Calculated properties

Hf3NbCN3 (P4/mmm, #123) by BEEF-vdW → cell volume per atom 12 Å3/atom
BaCa2LaNi (P4/mmm) by optB86b-vdW → cell volume per atom 36 Å3/atom
Y2Cu2Te3S (Cm) by DFT-PBEsol → cell volume per atom 25 Å3/atom
Ga2TeS (P63mc, #186), under 1 GPa by DFT (LDA) → cell volume per atom 24 Å3/atom
silicon (Si) (C2/m, #12) by DFT-PBEsol → cell volume per atom 21 Å3/atom [expt.: Si (Fd-3m): volume = 20.02 Å³/atom (298 K, diffraction)]
Bi2Se2BrCl (Pm) by optPBE-vdW → cell volume per atom 33 Å3/atom
MgAl2Se4 (P-42m) by DFT-PBEsol → cell volume per atom 25 Å3/atom
CaGeTe2 (P4/mmm, #123) by hybrid DFT (HSE06) → cell volume per atom 30 Å3/atom